r2SCAN run on KHgCO3F (space group P-6, no. 174) finished: magnetic moment = 0.00 Bohr magnetons per atom
HSE06 run on barium tellurite (space group R3m, no. 160) finished: computed direct gap Eg^dir = 2.22 eV; vs lab value: BaTeO3 (P21/m): smallest direct gap = 3.8 eV (powder, diffuse reflectance)
HSE06 run on Mn2MgAs2 (space group P-3m1, no. 164) finished: computed VBM–CBM gap = 1.59 eV
r2SCAN run on CoVB (space group Pnma, no. 62) finished: solar absorptivity of a planar surface = 38 %, −Re(ε)/Im(ε) at a wavelength of 450 nm = 0.14, spectral reflectance at 450 nm = 59 %, absolute reflectance anisotropy between polarizations at 450 nm = 5 points
rev-vdW-DF2 run on Te4IBr (space group C2/m) finished: volume = 34.8 Å³ per atom
PBEsol run on rubidium metaarsenite (space group I-4, no. 82) finished: magnetic moment = 0.00 Bohr magnetons per atom
r2SCAN run on Sn4HgSe4 (space group I-42m, no. 121) finished: formation energy = -0.33 eV atom⁻¹
r2SCAN+rVV10 run on cadmium telluromolybdate (space group P-42_1m, no. 113) finished: magnetic moment = 0.00 Bohr magnetons per atom
r2SCAN run on Cu2CaNaGe2 (space group P-3m1, no. 164) finished: ρ = 5.07 g/cm³, formation energy with respect to competing phases = 132 meV atom⁻¹, energy of cohesion = 3.33 eV atom⁻¹, electronic DOS g(EF) = 0.41 per eV per atom
r2SCAN+rVV10 run on NaSbTe2 (space group Cc, no. 9) finished: formation energy with respect to competing phases = 21 meV atom⁻¹
PBEsol run on scandium fluoride (space group Pnma, no. 62), temperature: 300 finished: lattice thermal conductivity along the most conductive direction at 300 K from the Boltzmann transport equation with PBEsol = 3.96 W m⁻¹ K⁻¹, average lattice thermal conductivity of the isotopically pure crystal at 300 K (BTE, PBEsol) = 3.07 W m⁻¹ K⁻¹, proportion of heat-carrying phonon scattering caused by 4-phonon interactions at 300 K (Peierls-Boltzmann equation, DFT-PBEsol) = 13 %, Λ50 (PBEsol phonon BTE, 300 K) = 3.0 nm
r2SCAN+rVV10 run on KPb3SbTe5 (space group R3m) finished: volume = 35.0 Å³ per atom
r2SCAN+rVV10 run on LaOS (space group C2/m) finished: ρ = 5.42 g/cm³, energy of cohesion = 6.30 eV atom⁻¹
r2SCAN, averaged at 300 K run on YO2H2Br (space group P2_1/m, no. 11) finished: mean hole effective mass mh* = 1.64 m₀
phonons alone in PBEsol, at 300 K run on Pd5YP (space group P4/mmm, no. 123) finished: electron mean free path at 300 K = 14.4 nm
r2SCAN+rVV10 run on CaTl3O (space group P4/mmm) finished: signed spin polarisation of the current (majority +, minority −) = 0.0 %, root mean square Fermi velocity = 11.21 10⁵ m/s, minimum plasma frequency over all directions = 0.46 eV, ρλ = 14.4 10⁻¹⁶ Ω m², ρλ figure of merit along the optimum axis = 9.6 10⁻¹⁶ Ω m², ħω_p (largest principal component) = 7.81 eV